First-principles data

Sc3In2Ga in P4/mmm, no. 123, (100) surface plane, 3 Sc termination above In2Ga; r²SCAN; WF: 3.1 eV
Ba3Zn4Ge4 in Immm, no. 71, (100) surface plane, Ba3Zn4Ge4 termination above Ba3Zn4Ge4; r²SCAN; WF: 3.1 eV
BaAlGe in P-6m2, no. 187, (10-10) surface plane, half a layer of Ba termination above Ge; r²SCAN; WF: 2.4 eV
SrIrIn6 in Pmma, no. 51, (001) surface plane, 2 In termination above In; r²SCAN; WF: 4.3 eV
C14 WBe2 in P63/mmc, no. 194, (10-10) surface plane, half a layer of Be termination above W2Be; r²SCAN; WF: 4.4 eV
Y2Pd2In in P4/mbm, no. 127, (100) surface plane, Pd termination above Y; r²SCAN; WF: 3.7 eV
trigonal Te in P3121, no. 152, (10-11) surface plane, Te termination above Te and Te; r2SCAN+rVV10; WF: 4.8 eV; vs measured: Te (P3121): work function = 4.95 eV
WFe4Pt in F-43m, no. 216, (110) surface plane, half a layer of Fe termination above WFe2Pt; r²SCAN; WF: 4.2 eV
gamma-Nb4N3 in I4/mmm, (001) surface, ending in Nb over 2 N; r²SCAN; WF: 2.9 eV
pyrochlore Y2Ir2O7, (110) surface plane, 2 O termination above YIr; r²SCAN; WF: 4.2 eV
SrAuAl4Ge2 in R-3m, no. 166, (0001) surface plane, half a layer of Sr termination above Ge; r²SCAN; WF: 2.1 eV
Ba2As in I4/mmm, (101) surface, ending in half a plane of Ba over Ba and As; r2SCAN+rVV10; WF: 2.1 eV
Mo2RuB2 in Pnnm, no. 58, (100) surface plane, Mo termination above RuB2; r²SCAN; WF: 4.5 eV
GdAl2Si2 in P-3m1, no. 164, (10-10) surface plane, AlSi termination above AlSi; r²SCAN; WF: 4.8 eV
MgSi23 in Pm-3n, (111) surface, ending in Si over Mg and 3 Si; r²SCAN; WF: 4.7 eV
Hf4AlSi4 in C2/m, no. 12, (11-2) surface plane, Si termination above Hf; r²SCAN; WF: 4.4 eV
CaPtSi in P21/c, no. 14, (010) surface plane, Pt termination above CaSi; r²SCAN; WF: 3.5 eV
PdCrO2 in R-3m, (01-12) surface, ending in O over PdCr; r²SCAN; WF: 4.7 eV
MnCu3 in Pm-3m, no. 221, (111) surface plane, MnCu3 termination above MnCu3; r²SCAN; WF: 4.6 eV
La6SiSe2S3 in C2/m, no. 12, (100) surface plane, La2SeS termination above La2SiS; r2SCAN+rVV10; WF: 2.4 eV
SrCoZn2Ga in P4/mmm, (110) surface, ending in SrCoGa over 2 Zn; r²SCAN; WF: 3.2 eV
marcasite-type RuSb2 in Pnnm, (010) surface, ending in Sb over Ru; r²SCAN; WF: 4.8 eV
Ti5GaSb2 in I4/mcm, no. 140, (110) surface plane, 2 Ti termination above Sb; r²SCAN; WF: 3.8 eV
BaIr2In9 in P6/mmm, no. 191, (10-10) surface plane, BaIn termination above 2 In; r²SCAN; WF: 3.6 eV
Y3Co11B4 in P6/mmm, no. 191, (0001) surface plane, YCo2 termination above 3 Co; r²SCAN; WF: 3.9 eV
YSc5In6 in Immm, no. 71, (011) surface plane, half a layer of Y termination above In; r²SCAN; WF: 3.4 eV
TmMgGa in P-62m, no. 189, (10-10) surface plane, Mg termination above TmMgGa; r²SCAN; WF: 3.4 eV
Y4Ag3Au in P4/mmm, no. 123, (001) surface plane, Y termination above Ag, Y and Au; r²SCAN; WF: 3.3 eV
Y2Sc2O in P4/mmm, no. 123, (001) surface plane, 2 Sc termination above Y2O; r²SCAN; WF: 2.6 eV
ScHf2NiIr2Al3 in Amm2, no. 38, (102) surface plane, 2 Ir termination above 2 Hf; r²SCAN; WF: 4.2 eV
FeNi2 in C2/m, (001) surface, ending in Fe over Ni; r²SCAN; WF: 3.9 eV
Zr8Sn in I4/mmm, no. 139, (100) surface plane, Zr2Sn termination above 3 Zr; r²SCAN; WF: 3.5 eV